1. cesium hexafluoroaurate in R-3: r²SCAN volume 17.8 Å³/atom
2. ZnTe in P6422: GGA-PBE volume 26.6 Å³/atom [lab value: ZnTe (F-43m): volume = 28.22 Å³/atom (diffraction)]
3. N4Sc2TiY in I4/mmm: r²SCAN volume 11.7 Å³/atom
4. Cs2Ba3SiCl4 in Immm: HSEsol volume 37.5 Å³/atom
5. PdYZn2 in Pmmn: r²SCAN volume 18.5 Å³/atom
6. ordered Mg0.5Zn0.5S in R-3m: r2SCAN+rVV10 volume 16.8 Å³/atom
7. AsGdLuS in R3m: r²SCAN volume 22.4 Å³/atom
8. ThTiO4 in I41/a: HSE volume 13.0 Å³/atom
9. AcP2Th2 in P4/nmm: r²SCAN volume 29.9 Å³/atom
10. Bi2Li3Sc in Pn-3m: r2SCAN+rVV10 volume 25.0 Å³/atom
11. Na2Ca2NCl3 in R-3m: r²SCAN volume 20.1 Å³/atom
12. Ba3Cu5O10 in P-1: r²SCAN volume 15.4 Å³/atom
13. BKO4Pb in P21/m: r²SCAN volume 14.6 Å³/atom
14. CaLa3O12V4 in P-42m: r²SCAN volume 11.7 Å³/atom
15. bismuth in Pbcm: r2SCAN+rVV10 volume 33.4 Å³/atom [lab value: Bi (R-3m): volume = 35.07 Å³/atom (78 K, diffraction)]
16. CuF6Mn2 in Cmc21: r2SCAN+U volume 12.8 Å³/atom
17. CuAuO in I4/mmm: HSE volume 16.3 Å³/atom
18. B2MgRh2 in Fddd: r²SCAN volume 13.4 Å³/atom
19. LiMnPdSi in F-43m: r²SCAN volume 13.3 Å³/atom
20. Sr2Pt3O8 in C2/m: r²SCAN volume 12.7 Å³/atom
21. CaNi2Si5 in P4mm: r²SCAN volume 14.8 Å³/atom
22. Cl2Mn9O8 in P-4m2: r²SCAN volume 14.6 Å³/atom
23. rubidium tetrachlorochromate(II) in Cmce: GGA-PBE volume 30.2 Å³/atom [lab value: Rb2CrCl4 (I4/mmm): volume = 29.78 Å³/atom (diffraction)]
24. CdCsSSbTe2 in Cmc21: r2SCAN+rVV10 volume 34.1 Å³/atom